WTi₄C₅ [R3̄m] was studied in MACE-MPA-0 (machine-learned potential), where its mean atomic volume equals 10 Å³/atom.

GaAl₂BAs₄ [Cm] (+1.6% strain applied along the [100] axis) was studied in PBEsol, where its mean atomic volume equals 21 Å³/atom.

TaNb2CN2 [C2] (+3.6% biaxial strain in the (100) plane) was studied in LDA, where its computed E_gap equals 0.0 eV.

Within LDA, Lu3LaB [Pm-3m] is found to have a lowest optical-branch frequency at the BZ center (negative for an imaginary mode) of 52.70 1/cm.

Ga2AlP3 [Imm2] (+4.5% shear strain between [001] and [100]) was studied in PBE, where its average nearest-neighbour interatomic distance equals 2.363 angstrom, its shortest Al–X distance (X in the first shell) equals 2.359 angstrom and its longest Al bond length in the first coordination shell equals 2.404 angstrom.

Pb₅SSeTe₃ [I4mm] was studied in LDA, where its mean atomic volume equals 30 Å³/atom.

Within PBE, Ti₂NbTaSi₄ [Pmmm] is found to have a DOS near EF (about ±0.2 eV) of 0.533 states/eV per atom.

Within LDA, InAlSb₂ [P4̄m2] (-2.25% (001) biaxial strain) (remark: without LO-TO splitting) is found to have a maximum zone-center phonon frequency (no LO-TO splitting) of 324 1/cm.

Within PBE, Zr6Ni16SiAs6 [Fm-3m] is found to have a net magnetization of 0.0 μB per atom.

Ag3CuIn8 [C222] (-3% biaxial strain in the (001) plane) was studied in r²SCAN, where its mean in-plane normal stress in the tension-positive convention equals -5.077 GPa.

Within PBEsol, Co3S4 [Fd-3m] is found to have a mean atomic volume of 14 Å³/atom. Experimentally, it has a volume of 14.91 Å³/atom (diffraction).

Mg₄GeSiO₈ [P3m1] (-1.6% strain applied along the [0001] axis) was studied in PBEsol+D3, where its computed E_gap equals 4.0 eV.